DFT results

With DFT (PBEsol), we obtain for KCrP2O7 (space group C2, No. 5) a volume of 14.9 Å3/atom.
With DFT (PBE), we obtain for Fe2Sn (space group Cmmm, No. 65) a net spin moment of 0.00 Bohr magnetons per atom.
Calculations on YInN2 (space group R-3m, No. 166) with DFT (PBEsol) yield a minimum optical phonon frequency ω_min at the Γ point (imaginary modes negative) of 108.9 1/cm.
Calculations on AlCu (space group R-3m, No. 166) (on the lattice of NiCu) with DFT (PBEsol) yield a mean nearest-neighbor separation of 2.477 angstrom and a mean distance d_avg of the 12 nearest atoms from the Al site of 2.484 angstrom.
With HSEsol, we obtain for GeSiN2O (space group P21) a theoretical E_g (direct) of 5.173 eV.
Calculations on L10 MnGa (space group P4/mmm, No. 123) with DFT (r2SCAN) yield a net spin moment of 1.45 Bohr magnetons per atom.
With DFT (LDA), we obtain for Zn5HgS6 (space group P3m1, No. 156) (on the lattice of Cd5HgS6) a directionally averaged hole effective mass (harmonic mean) of 0.282 m₀.
With DFT (r2SCAN), we obtain for ScInN2 (space group P4/mmm) (+1.2% uniaxial strain along [110]) a minimum optical phonon frequency ω_min at the Γ point (imaginary modes negative) of 149.7 1/cm.
Calculations on V2S3Se (space group P-3m1) with PBE+D3(BJ) yield an electronic density of states near the Fermi level (within about 0.4 eV) of 0.503 states/eV per atom, a spin polarisation near the Fermi level of -14.97 %, a maximum site-projected spin moment of 0.771 Bohr magnetons and an energy relative to the P3m1 ordering of 0.386 meV atom⁻¹.
When unstrained Ta2O5 (Pmmm) is measured, the volume is 12.73 Å³/atom (diffraction). Calculations on Ta2O5 (space group Cmmm, No. 65) (-1.5% uniaxial strain along [010]) with SevenNet-0 (machine-learned potential) yield a volume of 14.1 Å3/atom.
Calculations on omega-Ti with DFT (PBE) yield a c-axis resistivity scaling figure of merit (ρ_0λ) of 17.15 10⁻¹⁶ Ω m².
With DFT (r2SCAN), we obtain for CuIn5S4Se4 (space group Cmm2) (-4.5% uniaxial strain along [010]) an elastic strain energy of 9.633 meV atom⁻¹ and a uniaxial stress (tension positive) of -2.610 GPa.